Simulation summary

PtAg5 [P-62m] | EAM (force field) | cell volume per atom: 16.3 Å³ per atom
Sc3CP [Cmcm] | hybrid DFT (HSE06) | near-Fermi-level density of states (DOS, window half-width ≈ 0.2 eV): 0.495 states/eV per atom | G_H: 81.32 GPa | E_VRH: 197.3 GPa | Poisson's ratio ν_H in the Hill approximation: 0.213 | polycrystalline P-wave velocity: 7.903 km s⁻¹ | transverse acoustic velocity v_T in polycrystalline form: 4.772 km s⁻¹
orthorhombic Cd3CaO4 [Cmmm, orthorhombic], -0.5% (001) biaxial strain | optB88-vdW | cell volume per atom: 13.5 Å³ per atom
orthorhombic TaTi3C2Ge2 [Pmm2, orthorhombic] | r²SCAN-L | cell volume per atom: 14.3 Å³ per atom
orthorhombic Li2BeSiTe4 [Ama2, orthorhombic] | DFT (r2SCAN) (remark: doubtful: it relaxed to a cell whose proportions differ from the given one's by over 8%) | E_f: -0.48 eV/atom
MgCu2SiS4 [Pmn21] | DFT-PBEsol | cell volume per atom: 18.3 Å³ per atom; vs observed: volume = 18.83 Å³/atom (293 K, diffraction)
triclinic C6H3F5O3Se [P-1, triclinic], pressure: 1 GPa | DFT (LDA) | calculated minimum vertical band gap: 3.284 eV
monoclinic Pd4Te3SeCl8 [Cm, monoclinic] | r²SCAN+D3(BJ) | directionally averaged hole effective mass (harmonic mean): 1.164 m₀
monoclinic CdZrSi2O7 [C2, monoclinic] | evGW0@PBEsol | calculated minimum vertical band gap: 6.174 eV
rhombohedral ordered Ti0.25Hf0.75S1.5Se0.5 [R-3m, rhombohedral] | PET-OMAD-S (machine-learned potential) | E_f: -1.45 eV/atom
tetragonal TaZnIn2 [P4/mmm, tetragonal] | DFT (LDA) | calculated E_gap: 0.00 eV
rhombohedral CuGa4MnSe8 [R3m, rhombohedral], +3% (0001) biaxial strain | hybrid DFT (HSE06) | magnetic moment per atom: 0.28 μB/atom
defect chalcopyrite mercury gallium selenide, uniaxial ε_[001] = +3%, ε_⊥ = 0 | DFT-PBEsol | directionally averaged hole effective mass (harmonic mean): 0.220 m₀ | strain-induced change in total energy: 3.468 meV/atom | uniaxial stress (tension positive): 1.574 GPa
tetragonal WCo2Zn [P4/mmm, tetragonal], -0.8% (001) biaxial strain | hybrid DFT (HSE06) | calculated E_gap: 0.00 eV
Ag5Si [Amm2], +2% uniaxial strain along [100] | DFT (r2SCAN) | near-Fermi-level density of states (DOS, window half-width ≈ 0.2 eV): 0.292 states/eV per atom | strain-induced change in total energy: 1.483 meV/atom | uniaxial stress (tension positive): 1.518 GPa
monoclinic Fe2PtCo2Ni2 [C2/m, monoclinic] | MACE-MPA-0 (machine-learned potential) | E_f: -0.06 eV/atom
orthorhombic Hf3Pd4Si4 [Immm, orthorhombic] | DFT (r2SCAN) | calculated density: 10.23 g/cm3 | nearest-neighbor distance averaged over all atoms: 2.514 Å | lattice parameter a: 3.962 Å | lattice parameter b: 6.754 Å | lattice constant c: 13.02 Å | average of the 10 shortest interatomic distances from the Pd site: 2.711 Å
tetragonal Zr4CrFe3 [P4/mmm, tetragonal] | PET-OMat-S (machine-learned potential) | G_H: 58.80 GPa | E_VRH: 154.7 GPa | C11: 251.6 GPa | C12: 80.95 GPa | C13: 84.22 GPa | C33: 253.1 GPa
trigonal Sn2As2Te5 [P-3m1, trigonal] | rSCAN (remark: doubtful: it includes the strain energy of another functional's geometry) | E_f: -0.08 eV/atom
tetragonal LuScCu2O2Se2 [P4mm, tetragonal], -3% strain applied along the [110] axis | hybrid DFT (HSE06) | calculated E_gap: 2.31 eV
As [R-3m] | DFT (LDA) | near-Fermi-level density of states (DOS, window half-width ≈ 0.2 eV): 0.153 states/eV per atom | average v_F: 6.803 10⁵ m/s
Sr2MnTaO6 [Fm-3m] | DFT-PBEsol (remark: doubtful: the cell is unstable against strain in DFT) | bulk modulus K: 193 GPa
NpFe2Si2 [I4/mmm], +4.5% biaxial strain in the (001) plane, other dimensions held | DFT-PBEsol | lowest ω_opt(Γ) (< 0 if imaginary): 78.51 cm⁻¹
SnZrO3 [Amm2] | vdW-DF | conduction-band effective mass: 0.40 m₀